Computed values

YEuBrF<sub>4</sub> (space group P4/nmm, No. 129) was studied in r2SCAN meta-GGA (remark: the magnetic order is undecided), where its largest atomic magnetic moment equals 6.77 μ_B, its J<sub>s</sub> equals 0.63 T and its magnetic energy difference ΔE = E<sub>other</sub> − E<sub>FM</sub> (lowest-energy other order) equals 0.0 meV per magnetic atom.
Within r²SCANh, pyrite-type MgO<sub>2</sub> is found to have a computed band gap of 5.99 eV. When MgO2 (Pa-3) is measured, the optical gap is 4.41 eV (nanostructure, UV-Vis absorption).
LiNdTiO4 (space group P4/nmm) was studied in HSE06 hybrid DFT, where its crystallographic density D<sub>x</sub> equals 5.25 g/cc and its energy above the convex hull of competing phases equals 19 meV/atom.
Within HSE06 hybrid DFT, CuYBaSe<sub>3</sub> (space group Cmcm, No. 63) is found to have a computed band gap of 1.84 eV.
Pt<sub>3</sub>La<sub>2</sub> (space group P4/mbm, No. 127) was studied in r2SCAN meta-GGA, where its volume equals 23.1 Å3/atom.
Within r2SCAN meta-GGA, W<sub>4</sub>VC<sub>4</sub>N (space group P3m1, No. 156) is found to have a compression modulus of 384 GPa.
MoFe<sub>2</sub>O<sub>6</sub> (space group P4<sub>2</sub>/mmc, No. 131) was studied in GGA-PBE, where its total magnetic moment per atom equals 0.00 μB per atom.
In3GaP4 (space group Pmn21) was studied in r2SCAN meta-GGA, where its formation enthalpy equals -0.40 eV/atom.
La2TeBr2 (space group R-3m) was studied in r²SCAN+rVV10, where its formation enthalpy equals -1.91 eV/atom.
Within r²SCAN+U+rVV10, RbYCo2O5 (space group P4/mmm) is found to have a total magnetic moment per atom of 0.00 μB per atom.
Within HSEsol, CuBiCs<sub>2</sub>Cl<sub>6</sub> (space group P4/mmm, No. 123) is found to have a volume of 28.5 Å3/atom.
Within r²SCAN+U, OsMnO<sub>4</sub> (space group C2/m, No. 12) is found to have a formation enthalpy of -1.56 eV/atom.